Simulation summary

r²SCAN predicts that ScPdGa in Cmcm has an electron-phonon coupling constant λ of 0.412 and an electrons' mean free path at 300 K of 8.226 nm.
r²SCAN gives ScHf2N2 in Immm (on the lattice of ScTi2N2) an electron-phonon coupling constant λ of 0.584 and an electrons' mean free path at 300 K of 4.481 nm.
PBEsol gives CoNiCuAl3 in P3m1 (+1.6% biaxial strain in the (11-20) plane) an electron-phonon coupling constant λ of 0.212 and an electrons' mean free path at 300 K of 16.54 nm.
r²SCAN gives TiGe (titanium germanide) in Cmcm an electron-phonon coupling constant λ of 0.324 and an electrons' mean free path at 300 K of 6.157 nm.
r²SCAN predicts that intermetallic Ag4Al in C2/m has an electron-phonon coupling constant λ of 0.333 and an electrons' mean free path at 300 K of 17.63 nm.
PBEsol predicts that intermetallic LaYOs4 in F-43m (remark: doubtful) has an electron-phonon coupling constant λ of 1.668 and an electrons' mean free path at 300 K of 1.146 nm.
r²SCAN predicts that intermetallic TiMo2Ir in F-43m has an electron-phonon coupling constant λ of 0.721 and an electrons' mean free path at 300 K of 2.697 nm.
r²SCAN predicts that CoPtSi2 in Pmn21 has an electron-phonon coupling constant λ of 0.260 and an electrons' mean free path at 300 K of 10.22 nm.
r²SCAN gives intermetallic YZn2Al in Amm2 an electron-phonon coupling constant λ of 0.306 and an electrons' mean free path at 300 K of 7.718 nm.
r²SCAN predicts that NbMoSi2 in Imm2 has an electron-phonon coupling constant λ of 0.565 and an electrons' mean free path at 300 K of 4.231 nm.
r²SCAN gives Zr6C5 (zirconium carbide) in C2/m an electron-phonon coupling constant λ of 0.273 and an electrons' mean free path at 300 K of 11.10 nm.
PBEsol predicts that intermetallic TiAuZn2 in F-43m (at the lattice parameters of TiPdZn2) has an electron-phonon coupling constant λ of 0.460 and an electrons' mean free path at 300 K of 4.061 nm.
r²SCAN gives GaAl2N2P in P3m1 (-0.75% strain applied along the [11-20] axis) (remark: doubtful) an electron-phonon coupling constant λ of 0.180 and an electrons' mean free path at 300 K of 48.90 nm.
r²SCAN predicts that intermetallic MgYScIn in F-43m has an electron-phonon coupling constant λ of 0.191 and an electrons' mean free path at 300 K of 6.987 nm.
r²SCAN gives intermetallic TiNbPtAl5 in Pmm2 an electron-phonon coupling constant λ of 0.302 and an electrons' mean free path at 300 K of 6.824 nm.
r²SCAN predicts that PtAg2 in Cmcm has an electron-phonon coupling constant λ of 0.091 and an electrons' mean free path at 300 K of 45.35 nm.
r²SCAN predicts that intermetallic Ta3MoW4 in Cmmm has an electron-phonon coupling constant λ of 0.207 and an electrons' mean free path at 300 K of 20.64 nm.
PBEsol gives orthorhombic OsB2 in Pmmn an electron-phonon coupling constant λ of 0.466 and an electrons' mean free path at 300 K of 6.726 nm. Experimentally, OsB2 (Pmmn) has an electron–phonon coupling constant of 0.5 (by McMillan's formula, inverted McMillan formula).
PBEsol gives ordered Si0.5Sn0.5 in I2_13 an electron-phonon coupling constant λ of 0.936 and an electrons' mean free path at 300 K of 2.689 nm.
r²SCAN gives intermetallic PtPd6Ag in Fm-3m an electron-phonon coupling constant λ of 0.321 and an electrons' mean free path at 300 K of 7.162 nm.
PBEsol gives WP2 (tungsten phosphide) in C2/m (shear strain of +5.4% between the [100] and [010] directions) an electron-phonon coupling constant λ of 0.332 and an electrons' mean free path at 300 K of 6.084 nm.
r²SCAN gives La3YS4 (lanthanum yttrium sulfide) in Cmmm an electron-phonon coupling constant λ of 0.493 and an electrons' mean free path at 300 K of 5.644 nm.
r²SCAN gives TiTaAl6 in C2/m an electron-phonon coupling constant λ of 0.170 and an electrons' mean free path at 300 K of 14.88 nm.
r²SCAN predicts that RuO2 in P42/mnm (+3.6% shear strain between [110] and [001]) has an electron-phonon coupling constant λ of 0.625 and an electrons' mean free path at 300 K of 5.242 nm.
r²SCAN gives PdAg3 in Pm-3m an electron-phonon coupling constant λ of 0.117 and an electrons' mean free path at 300 K of 49.23 nm.
PBEsol gives HfRh2Zn in Fm-3m (on the lattice of HfAu2Zn) an electron-phonon coupling constant λ of 0.201 and an electrons' mean free path at 300 K of 14.09 nm.
r²SCAN gives intermetallic NbPd2 in Cmcm an electron-phonon coupling constant λ of 0.669 and an electrons' mean free path at 300 K of 3.529 nm.
PBEsol predicts that HfGaZn in Imma (on the lattice of HfGaAl) has an electron-phonon coupling constant λ of 0.309 and an electrons' mean free path at 300 K of 5.803 nm.
r²SCAN gives TaVGe2Si2 in C2/m an electron-phonon coupling constant λ of 0.282 and an electrons' mean free path at 300 K of 10.84 nm.
r²SCAN gives intermetallic Y2RhPd in Fm-3m an electron-phonon coupling constant λ of 0.220 and an electrons' mean free path at 300 K of 14.16 nm.
r²SCAN gives intermetallic Ru2PtNi in Cmmm an electron-phonon coupling constant λ of 0.717 and an electrons' mean free path at 300 K of 3.258 nm.
r²SCAN predicts that HfNb2TaC4 (hafnium niobium tantalum carbide) in P2/m has an electron-phonon coupling constant λ of 0.814 and an electrons' mean free path at 300 K of 3.714 nm.